Within GGA-PBEsol, CoPtNi (No. 156) is found to have a ρ_calc of 14.08 g/cm³, an average nearest-neighbor distance of 2.484 Å, a unit-cell parameter a of 2.622 Å, a cell length c of 6.194 Å and an average distance from the Pt site to its 12 nearest neighbors of 2.629 Å.

Within PET-OMat-S (machine-learned potential), NbMoCo6 (No. 123) is found to have a V/N of 11.8 Å³ per atom.

AgPtCrF6 (No. 159) was studied in r²SCAN, where its maximum spin magnetic moment on a single atom equals 2.900 μB.

Within PET-OMAD-S (machine-learned potential), PtAu (No. 187) ((0001)-plane biaxial strain: +1.5%) is found to have a V/N of 16.1 Å³ per atom.

Measurements on WSSe (alloy, P63/mmc) find an optical gap of 1.77 eV (1 layer, micro-photoluminescence peak). Within LDA, WSSe (No. 160) is found to have a calculated Eg (direct) of 1.727 eV.

Pb2CGe (P-4m2) was studied in MACE-MPA-0 (machine-learned potential), where its lowest zone-centre optic mode frequency (negative when imaginary) equals 57.33 cm-1.

Within GGA-PBEsol, Mo6PtAl (Pm-3) (-0.8% biaxial strain in the (110) plane) is found to have a V/N of 15.0 Å³ per atom.

Ru7Pt (No. 123) was studied in LDA, where its electronic DOS in a window of about ±0.2 eV centered on the Fermi energy equals 1.756 states/eV per atom, its electron spin polarization in an energy window around EF equals 0.55 % and its maximum spin magnetic moment on a single atom equals 0.401 μB.

HfSiC2 (No. 186) ((0001) biaxial strain, ε∥ = +1.6%, ε⊥ = 0) was studied in optB88-vdW, where its hole effective mass (harmonic mean over directions) equals 0.531 mₑ.

TaNbTe4 (P-6m2) (+1% biaxial strain in the (0001) plane) was studied in LDA, where its electronic DOS in a window of about ±0.2 eV centered on the Fermi energy equals 0.988 states/eV per atom.

Li2NbBiO6 (R3) (-1.5% biaxial strain in the (0001) plane, other dimensions held) was studied in GGA-PBEsol, where its average nearest-neighbor distance equals 2.001 Å, its shortest Bi nearest-neighbour distance equals 2.057 Å and its maximum first-shell Bi–neighbour separation r_max equals 2.197 Å.

An atomically thin sheet of TiSnSe4 (+4% equibiaxial in-plane strain) was studied in GGA-PBE, where its energy difference ΔE with respect to the unstrained lattice equals 24.65 meV atom⁻¹ and its mean in-plane 2D stress (positive = tensile) equals 2.368 N/m.

Measurements on Sn (β-Sn, I41/amd) find a highest zone-centre phonon of 132.5 cm⁻¹ (Γ5 mode, neutron scattering). tin (Sn) (No. 139) was studied in GGA-PBE (remark: without LO-TO splitting), where its top zone-centre optical mode equals 189 cm-1.

Within SevenNet-0 (machine-learned potential), MnFeNi (No. 8) (uniaxial strain ∥ [010]: -0.75%) is found to have an energy difference ΔE with respect to the unstrained lattice of 0.600 meV atom⁻¹ and a longitudinal stress in uniaxial tension (+) or compression (−) of -2.501 GPa.

ordered Ge0.5Si0.5O2 (No. 14) was studied in HSE06@PBE, where its calculated Eg (direct) equals 5.101 eV.

In4Se (No. 114) was studied in GGA-PBEsol, where its formation energy from the elements equals -0.06 eV atom⁻¹.

Within GGA-PBEsol, RuNiGe4 (No. 166) ((11-20)-plane biaxial strain: +1%) is found to have a unit-cell parameter a of 4.070 Å, a cell length c of 20.32 Å, a ρ_calc of 7.790 g/cm³, an average nearest-neighbor distance of 2.470 Å, a shortest Ni nearest-neighbour distance of 2.457 Å and a maximum first-shell Ni–neighbour separation r_max of 2.498 Å.

Within r²SCAN, Ta5Nb (No. 25) is found to have an electronic DOS in a window of about ±0.2 eV centered on the Fermi energy of 0.936 states/eV per atom.

V4GaTe8 (F-43m) was studied in LDA (VWN), where its electronic DOS in a window of about ±0.4 eV centered on the Fermi energy equals 0.714 states/eV per atom, its electron spin polarization in an energy window around EF equals 24.44 % and its maximum spin magnetic moment on a single atom equals 1.471 μB.

LiCaLaHf3O9 (P3m1) was studied in GGA-PBE, where its formation energy from the elements equals -3.22 eV atom⁻¹.

Within HSE06, titanium orthosilicate (TiSiO4) (No. 65) is found to have a calculated Eg (direct) of 2.596 eV.

SiC3 (No. 160) was studied in SevenNet-0 (machine-learned potential), where its V/N equals 8.1 Å³ per atom.

HfZrSi2 (P21/m) (-0.5% biaxial strain in the (001) plane) was studied in GGA-PBE, where its maximum first-shell Zr–neighbour separation r_max equals 2.914 Å and its ε⊥ (normal to the (001) plane) equals 0.414 %.

Within GGA-PBEsol, ordered ZnS0.875Se0.125 (No. 156) (5 GPa) is found to have a V/N of 18.5 Å³ per atom.

Within GGA-PBE, Sr3Mg3N4 (No. 10) is found to have a formation energy from the elements of -0.53 eV atom⁻¹.

Zn4SSe2Te (Pmm2) was studied in GGA-PBEsol, where its hole effective mass (harmonic mean over directions) equals 0.236 mₑ, its arithmetic mean of the Voigt and Reuss shear moduli equals 28.44 GPa and its Young's modulus (Voigt–Reuss–Hill average) equals 74.37 GPa.

Within r²SCAN, Ge11Si (No. 8) is found to have a formation energy from the elements of 0.00 eV atom⁻¹.

Hf2ZrVO8 (No. 65) ((001)-plane biaxial strain: -2.4%) was studied in vdW-DF, where its V/N equals 12.1 Å³ per atom.

Cd2SbCl (No. 160) was studied in PBE+D3(BJ), where its calculated band-gap energy equals 0.00 eV.

Within rev-vdW-DF2, Pb4SSe3 (Pmm2) is found to have a calculated Eg (direct) of 0.786 eV.

Within r²SCAN, Al3B5N4As4 (No. 8) (remark: doubtful: the average over energy may be far from the value at the Fermi level itself, and can even change the other way) is found to have an electronic DOS in a window of about ±0.4 eV centered on the Fermi energy of 0.122 states/eV per atom.

nickeline (NiAs) (P63/mmc) (at 5 GPa) was studied in GGA-PBE, where its lowest zone-centre optic mode frequency (negative when imaginary) equals 118.8 cm-1.